1. CuOPPd (P4/nmm): MACE-MPA-0 (machine-learned potential) mean atomic volume 15.5 Å³/atom
2. Cs2PdTe2 (Immm): r2SCAN meta-GGA mean atomic volume 39.0 Å³/atom
3. Mo3TaV4 (P4/mmm): SCAN mean atomic volume 14.5 Å³/atom
4. Al4AsSb3 (Pmm2): DFT-LDA mean atomic volume 26.8 Å³/atom
5. TeSe3O (P1), +1% biaxial strain in the (010) plane: GGA-PBEsol mean atomic volume 24.4 Å³/atom
6. IrO2 (P4_2/mnm): optB88-vdW mean atomic volume 10.8 Å³/atom [lab value: volume 10.68 Å³/atom (diffraction)]
7. Pd2AgCu3 (P4/mmm): PET-OMAD-S (machine-learned potential) mean atomic volume 13.3 Å³/atom
8. MoSi5C6 (P3m1): GFN1-xTB (tight binding) mean atomic volume 11.8 Å³/atom
9. Ru6TaW (P4/mmm): GGA-PBEsol mean atomic volume 14.1 Å³/atom
10. Al2PBi (I-42d): PET-OMat-S (machine-learned potential) mean atomic volume 26.2 Å³/atom
11. Pb2Y (Cmcm), (100)-plane biaxial strain: -0.75%: HSE06 hybrid DFT mean atomic volume 28.1 Å³/atom [lab value: unstrained Pb2Y (Cmcm): volume 27.77 Å³/atom (diffraction)]
12. AsBiO6RaSr (R3): PET-MAD-S 1.6 (machine-learned potential) mean atomic volume 14.5 Å³/atom
13. wurtzite-kesterite Ag2S4SnZn: PET-OMat-S (machine-learned potential) mean atomic volume 23.6 Å³/atom
14. Cs2H6InNa (Fm-3m), under an applied pressure of 4.5 GPa: OFR2 mean atomic volume 14.6 Å³/atom
15. Ba4Si2SeS7 (P1): GGA-PBEsol mean atomic volume 26.4 Å³/atom
16. Al2AsBP2 (P3m1), (0001)-plane biaxial strain: -0.5%: GGA-PBEsol mean atomic volume 18.1 Å³/atom